First-principles data

| Formula | Symmetry | System | Method | Remark | Result | expt. |
|---|---|---|---|---|---|---|
| Ni | - | - | DFT (LDA) | - | density of states within about 0.2 eV of the Fermi level 1.653 states/eV per atom; mean Fermi velocity 2.872 10⁵ m/s; spin polarisation near the Fermi level -78.47 %; largest spin moment on one atom 0.598 μB; magnetocrystalline anisotropy (positive for an easy axis) 0.000 meV/atom; magnetocrystalline anisotropy per volume (positive for an easy axis) 0.000 MJ/m³ | ordered moment 0.6 μB (for Ni, reduced to saturation at 0 K), magnetic anisotropy constant -0.0051 MJ/m³ (298 K, K1) |
| Pt4Rh2NiAl7 | C2/m, No. 12 | - | SOGGA | - | density of states within about 0.4 eV of the Fermi level 0.415 states/eV per atom | - |
| anti-CdI2-type Ta2C | - | biaxial ε_∥ = -3%, (10-10) plane | DFT-PBEsol | doubtful | mean Fermi velocity 3.995 10⁵ m/s | - |
| ZnIrF6 | R-3, No. 148 | - | DFT-r2SCAN | - | bulk modulus 39 GPa | - |
| GeSiO4 | I41md | -1.5% biaxial strain in the (001) plane | GW (G0W0@PBE) | - | calculated band gap 5.92 eV | - |
| Mn2FeAs | F-43m, No. 216 | +3% (110) biaxial strain, out-of-plane dimension fixed | DFT-PBEsol | doubtful | orbital moment of the most magnetic element 0.017 μB; energy relative to the unstrained cell 29.36 meV/atom; mean in-plane stress, positive in tension 12.81 GPa | - |
| CsErO2 | R-3m, No. 166 | - | MACE-MPA-0 (machine-learned potential) | - | volume 18.5 Å³/atom | - |
| Rh4Zn3Sb | I4/mmm, No. 139 | - | DFT-HSE06 | - | density of states within about 0.2 eV of the Fermi level 0.133 states/eV per atom | - |
| Sb2Se2Te | R-3m, No. 166 | at a pressure of 0.5 GPa | HSE06+D3 | - | volume 28.2 Å³/atom | Sb2Se2Te (R3m) at ambient pressure: volume 28.79 Å³/atom (diffraction) |
| CsCl-type CsBr | Pm-3m, No. 221 | - | vdW-DF2 | - | mean electron mass 0.32 m_e | - |
| Zr2Ta2FeCo | P42_12, No. 90 | - | PET-OMat-S (machine-learned potential) | - | energy of formation -0.14 eV/atom | - |
| LaNi | Cmcm | +1% biaxial strain in the (001) plane | DFT-r2SCAN | - | density of states within about 0.2 eV of the Fermi level 0.841 states/eV per atom; mean Fermi velocity 3.945 10⁵ m/s; energy relative to the unstrained cell 0.698 meV/atom; mean in-plane stress, positive in tension 0.432 GPa | - |
| R-Nb2O5 | C2/m, No. 12 | - | DFT-HSE06 | - | calculated band gap 3.80 eV | Nb2O5 (phase not stated): band gap 3.49 eV (approximate) |
| LaAgO3 | Ama2, No. 40 | - | WC | doubtful: it includes the strain energy of another functional's geometry | energy of formation -1.86 eV/atom | - |
| Zn3SnSi2O8 | C2/m | - | DFT-r2SCAN | - | energy of formation -1.99 eV/atom | - |
| ZrCoZn5 | P4/mmm, No. 123 | -2.4% (001) biaxial strain, out-of-plane dimension fixed | SCAN+rVV10 | - | density of states within about 0.2 eV of the Fermi level 0.614 states/eV per atom | - |
| CsCl-type SrTe | - | at a pressure of 2 GPa | DFT-PBEsol | - | calculated band gap 0.22 eV | SrTe (Fm-3m) at ambient pressure: smallest direct gap 3.6 eV (optical spectroscopy) |
| TaRh | Pmma, No. 51 | - | TPSS | - | density of states within about 0.2 eV of the Fermi level 0.931 states/eV per atom; mean Fermi velocity 4.247 10⁵ m/s | - |
| Ba2MnZn2As2O2 | I4/mmm | spins ferromagnetic | N12 | - | net moment 0.49 μB/atom | - |
| Ca3Nb2O8 | R-3m, No. 166 | - | DFT-PBEsol | doubtful | hole mass (harmonic mean over directions) 1.847 m_e | - |
| Sc4C3 | I-43d, No. 220 | - | DFT-HSE06 | - | volume 13.4 Å³/atom | - |
| BaRuAs | P4/nmm, No. 129 | - | r2SCAN+D3(BJ) | without LO-TO splitting | top optical phonon 270 cm-1 | - |
| Mo2ReS4Se2 | Cm, No. 8 | at a pressure of 2 GPa | r2SCAN+D3(BJ) | - | longest distance from Mo to its first shell of neighbours 2.522 Å; change in volume -4.264 % | - |
| TaV2Ge2 | P4/mbm, No. 127 | - | DFT-PBEsol | - | reflectance at 589 nm 53.20 %; refractive index at 589 nm 3.235; refractive index at 193 nm 2.104; extinction coefficient at 193 nm 2.686 | - |
| GeS2 | I-42d, No. 122 | biaxial ε_∥ = +1%, (100) plane | DFT-HSE06 | - | lattice constant c 9.103 Å; density 3.022 g/cm³; mean distance to the nearest neighbour 2.228 Å; shortest distance from Ge to its first shell of neighbours 2.227 Å; longest distance from Ge to its first shell of neighbours 2.230 Å; strain normal to the (100) plane -0.479 % | unstrained GeS2 (II, I-42d): a = 5.48, c = 9.14 Å; unstrained GeS2 (orthorhombic, Fdd2): density 2.94 g/cm³ (single crystal) |
| Ti3TaNb2GeSi2 | Amm2, No. 38 | - | DFT (LDA) | doubtful: it includes the strain energy of another functional's geometry | energy of formation -0.65 eV/atom | - |
| Rb2Au6SnPb | R3m, No. 160 | - | DFT-HSE06 | doubtful: it includes the strain energy of another functional's geometry | energy of formation -0.17 eV/atom | - |
| WN | P63mc | -0.8% biaxial strain in the (0001) plane | PET-OMAD-S (machine-learned potential) | - | energy relative to the unstrained cell 2.293 meV/atom; mean in-plane stress, positive in tension -4.639 GPa | - |
| C10H8BrN3O2 | P2_1/m, No. 11 | biaxial ε_∥ = -1%, (001) plane | TPSSh | - | calculated smallest direct gap 3.137 eV | - |
| MnCd2 | P4/mmm, No. 123 | using the MnAl2 cell parameters | DFT-r2SCAN | - | net moment 1.04 μB/atom | - |
| alpha-TeO2 | P4_12_12, No. 92 | -1% uniaxial strain parallel to [001] | DFT-HSE06 | - | volume 15.0 Å³/atom | unstrained TeO2 (P41212): volume 14.66 Å³/atom (diffraction) |
| Y4FeZn3 | P4/mmm, No. 123 | - | HSEsol | doubtful: the cell isn't fully relaxed | net moment 0.19 μB/atom | - |